Calculated properties

cubic protactinium palladium boride (PaPd3B) [Pm-3m, no. 221], treated as non-magnetic; r²SCAN; energy of formation -0.25 eV per atom
Rb2SnTeO6 [R3]; r²SCAN; energy of formation -1.64 eV per atom
ThP2 [Pnma]; r2SCAN+rVV10; volume 21.8 Å³ per atom
Na–O pair in the 30 nm Ga20In16N36 layer; VASP (PBE+U); level above the valence edge 0.8441 eV; barrier to electron capture 0.177 eV; log10 of the SRH lifetime -7.52 s
trigonal bismuth manganese oxide (Bi2MnO6) [P-31c, no. 163]; r2SCAN+U; calculated band gap 1.21 eV
orthorhombic CsLaS4Si [Pnma, no. 62]; HSE06; calculated least direct gap 3.83 eV
Ca3GeO5 [P63mc]; r²SCAN; volume 13.4 Å³ per atom
hexagonal yttrium orthoaluminate; r2SCAN+rVV10; energy of formation -3.59 eV per atom [observed: YAlO3 (perovskite, Pnma): formation enthalpy = -1813.4 kJ/mol (298 K)]
Si: silicon with 1 C, 1 O and 2 Si added, structure 93830b; our DFT code (PBEsol); energy from the start 0.41 eV
rhombohedral silver titanium niobium sulfide (AgTi2NbS6) [R-3, no. 148]; r2SCAN+rVV10; calculated band gap 0.00 eV
tetragonal Br5ClSr3 [P4/nmm, no. 129]; r2SCAN+rVV10; volume 32.2 Å³ per atom
orthorhombic Zr-Ni compound Zr3Ni2 [Cmmm, no. 65]; r²SCAN; density 7.16 g/cm³; energy above competing phases 88 meV/atom; cohesive energy 5.55 eV/atom; states at Fermi level 0.86 per eV per atom
hexagonal thorium iridium boride (ThIr3B2) [P6/mmm, no. 191]; LDA; volume 13.5 Å³ per atom [observed: volume = 13.84 Å³/atom (diffraction)]
GaSb containing 10^18 Zn atoms/cm³, grown at 700 °C and anion richness 0.45 (0 = anion-poor, 1 = anion-rich); VASP (PBEsol with hybrid band edges); log10 of the holes per cm³ 18.63; acceptor level 0.0107 eV; log10 of the solubility per cm³ 20.31; supersaturation -0.849 eV
hexagonal BNaO4Si [P6_3, no. 173], element: Na; r²SCAN; binding energy of the loosest Na atom 4.97 eV; voltage for the loosest Na atom 4.97 V; volume that the loosest Na atom takes up -4.2 Å³; change of the cell's net moment with one Na atom removed 0.99 μB; voltage at which the first Na leaves 4.97 V
Ca2MgH6 [I4/mmm]; r²SCAN; net moment 0.00 μB per atom